Computed values

compound & space group & case & lab value & method & remark & result \\
\hline
Ir2CoAl3 & P-3m1 & - & - & HSE06 & doubtful: it includes the strain energy of another functional's geometry & enthalpy of formation -0.9 eV atom⁻¹ \\
SiSSe & Ima2, No. 46 & at 4 gigapascals & - & rVV10 & without LO-TO splitting & highest phonon wavenumber at q = 0 (without LO–TO splitting) 564 1/cm \\
ZrSHCl & R3m, No. 160 & -1.2% uniaxial strain parallel to [1$\bar{1}$00] & - & HSE06+D3(BJ) & - & calculated E$_g$^dir 3.114 eV; strain energy 1.352 meV per atom; uniaxial stress (tension positive) -2.259 GPa \\
Ni$_5$AuSn$_6$ & R$\bar{3}$, No. 148 & under biaxial strain of -0.75% in the (0001) plane & - & r2SCAN+SOC & - & DOS near E$_F$ (about ±0.4 eV) 0.455 states/eV per atom \\
MoTe2 & P-6m2 & +3% biaxial strain in the (0001) plane & MoTe2 (P63/mmc): smallest direct gap = 1.06 eV (roughly, as the A exciton's energy, at an unstated temperature, by spectroscopic ellipsometry, on exfoliated multilayer flakes) & MS-B86bl & - & calculated E$_g$^dir 0.865 eV \\
Al$_3$GaN$_2$P$_2$ & Cmm2, No. 35 & - & - & PBEsol & - & compression modulus 122 GPa \\
Ti$_2$MnFeRu$_4$ & I4/mmm, No. 139 & - & - & PET-OMat-S (machine-learned potential) & - & G$_{VRH}$ 94.03 GPa; E$_{Hill}$ 244.4 GPa; C$_{11}$ 313.2 GPa; C$_{12}$ 149.3 GPa; C$_{13}$ 153.3 GPa; C$_{33}$ 293.6 GPa \\
YNi$_3$Ag$_2$ & P6/mmm, No. 191 & - & - & PBEsol & without LO-TO splitting & highest phonon wavenumber at q = 0 (without LO–TO splitting) 281 1/cm \\
Ta$_8$Al & I4/mmm, No. 139 & - & - & EAM (force field) & - & volume 18 Å^3/atom \\
Zn$_3$STe$_2$ & Cc, No. 9 & - & - & N12-SX & - & calculated electronic band gap 2.3 eV \\
CaLaNiCu & Amm2 & - & - & HSE06 & - & volume 24 Å^3/atom \\
BaAuAgGe2 & I-4m2 & - & - & r2SCAN & - & c-axis resistivity scaling figure of merit (ρ$_{0λ}$) 11.69 10⁻¹⁶ Ω m² \\
HfSn$_2$PtS$_8$ & C2/m, No. 12 & under biaxial strain of +3% in the (100) plane & - & HSE06 & without LO-TO splitting & highest phonon wavenumber at q = 0 (without LO–TO splitting) 340 1/cm \\
Al$_2$Se$_2$Te & I4$_1$md, No. 109 & - & - & PBEsol & - & G$_{VRH}$ 16.71 GPa; E$_{Hill}$ 40.65 GPa; C$_{11}$ 55.41 GPa; C$_{12}$ 10.64 GPa; C$_{13}$ 11.19 GPa \\
ZrGe2S5Te & Cm & - & - & r2SCAN+rVV10 & - & electron band mass 0.50 m_e \\
TiNb$_3$ & Immm, No. 71 & - & - & LDA & - & DOS near E$_F$ (about ±0.2 eV) 1.471 states/eV per atom; ⟨v$_F$⟩ 3.723 10⁵ m/s \\
GeSi2 & P-3m1 & +3% biaxial strain in the (0001) plane, other dimensions held & - & PBEsol & - & strain energy 23.59 meV per atom; mean in-plane stress σ$_∥$ (positive = tensile) 5.719 GPa \\
TiWCoCu & Pmmm, No. 47 & +2% uniaxial strain parallel to [001] & - & r2SCAN & without LO-TO splitting & highest phonon wavenumber at q = 0 (without LO–TO splitting) 330 1/cm \\
Al$_6$NP$_5$ & P3m1, No. 156 & - & - & GFN1-xTB (tight binding) & - & volume 20 Å^3/atom \\
Nb$_5$Mo$_3$ & P4/mmm, No. 123 & at 6 gigapascals & - & PET-OMat-S (machine-learned potential) & - & minimum optical phonon frequency ω$_{min}$ at the Γ point (imaginary modes negative) 53.28 1/cm \\
MgFeF$_6$ & R$\bar{3}$, No. 148 & - & - & r2SCAN+rVV10 & - & electron spin polarization in an energy window around E$_F$ 100 %; largest atomic spin magnetic moment 3.388 μB \\
Ni$_4$CdSb & C2/m, No. 12 & - & - & r2SCAN & - & enthalpy of formation 0.1 eV atom⁻¹ \\
In$_2$SeS & Cm, No. 8 & - & - & r2SCAN0 & - & calculated electronic band gap 2.7 eV \\
NaLuPo$_2$ & R$\bar{3}$m, No. 166 & - & - & r2SCAN+D3(BJ)-ATM+SOC & - & volume 32 Å^3/atom \\